Computed values

Q: What does r2SCAN+D3(BJ) give for the lanthanum yttrium aluminum oxide LaYAl<sub>2</sub>O<sub>6</sub> (space group I-42m, No. 121)?
A: The cell volume per atom is 10.4 Å³/atom.

Experiment gives In (I4/mmm) a volume of 26.02 Å³/atom (diffraction).
Task: estimate the SCAN result for fcc indium metal.
Answer: cell volume per atom 25.9 Å³/atom

Task: estimate the GFN1-xTB (tight binding) result for the tantalum molybdenum sulfide TaMo<sub>3</sub>S<sub>8</sub> (space group P-6m2, No. 187) (biaxial ε<sub>∥</sub> = -1.5%, (0001) plane) (remark: doubtful: it relaxed to a cell whose proportions differ from the given one's by over 8%).
Answer: cell volume per atom 17.2 Å³/atom

Task: estimate the PBEsol result for Lu<sub>3</sub>GeN<sub>3</sub>O<sub>2</sub> (space group Fmm2, No. 42).
Answer: cell volume per atom 11.8 Å³/atom

Experimentally, Sr2Co2O5 (Ima2) has a volume of 13.36 Å³/atom (diffraction).
Q: What does PBE give for the strontium cobalt oxide Sr<sub>2</sub>Co<sub>2</sub>O<sub>5</sub> (space group P4/mmm, No. 123) (FM state)?
A: The cell volume per atom is 12.6 Å³/atom.

Task: estimate the PBE+U result for SrCr<sub>2</sub>As<sub>2</sub>O<sub>8</sub> (space group P1, No. 1).
Answer: cell volume per atom 15.6 Å³/atom

Task: estimate the AM05 result for the tantalum tungsten platinum telluride TaWPt<sub>2</sub>Te<sub>8</sub> (space group P2/m, No. 10).
Answer: cell volume per atom 26.5 Å³/atom

Q: What does LDA give for MgHgZnTe3 (space group P3m1) (-1.5% biaxial strain in the (0001) plane)?
A: The cell volume per atom is 30.1 Å³/atom.

Q: What does LDA give for the copper hafnium nitride CuHfN<sub>2</sub> (space group P3m1, No. 156)?
A: The cell volume per atom is 11.2 Å³/atom.

When SiO2 (P6222) at ambient pressure is measured, the volume is 13.23 Å³/atom (diffraction).
Q: What does non-SCC DFTB (tight binding) give for high quartz (silicon dioxide) (at 5 GPa)?
A: The cell volume per atom is 12.6 Å³/atom.

Task: estimate the PBEsol result for the cobalt nickel silicide CoNiSi<sub>4</sub> (space group P4/mmm, No. 123) (biaxial ε<sub>∥</sub> = -3%, (001) plane).
Answer: cell volume per atom 12.4 Å³/atom

As measured, unstrained TlAlF4 (P4/mmm) has a volume of 13.87 Å³/atom (diffraction).
Task: estimate the PBEsol result for thallium tetrafluoroaluminate (space group P4/mmm, No. 123) (ε_[001] = -1.5%, uniaxial).
Answer: cell volume per atom 13.9 Å³/atom

Task: estimate the PBEsol result for PtPdGeSi (space group P21/m) (-1% biaxial strain in the (100) plane).
Answer: cell volume per atom 15.3 Å³/atom

In the lab, unstrained BaMnSb2 (I4/mmm) shows a volume of 31.22 Å³/atom (diffraction).
Task: estimate the SevenNet-0 (machine-learned potential) result for the barium manganese antimonide BaMnSb<sub>2</sub> (space group I4/mmm, No. 139) (ε_[110] = -1.5%, uniaxial).
Answer: cell volume per atom 30.9 Å³/atom

Q: What does PET-OMat-S (machine-learned potential) give for B2 BeTi?
A: The cell volume per atom is 12.6 Å³/atom.

Q: What does GFN1-xTB (tight binding) give for Cu5FBr4 (space group I4/mmm)?
A: The cell volume per atom is 19.6 Å³/atom.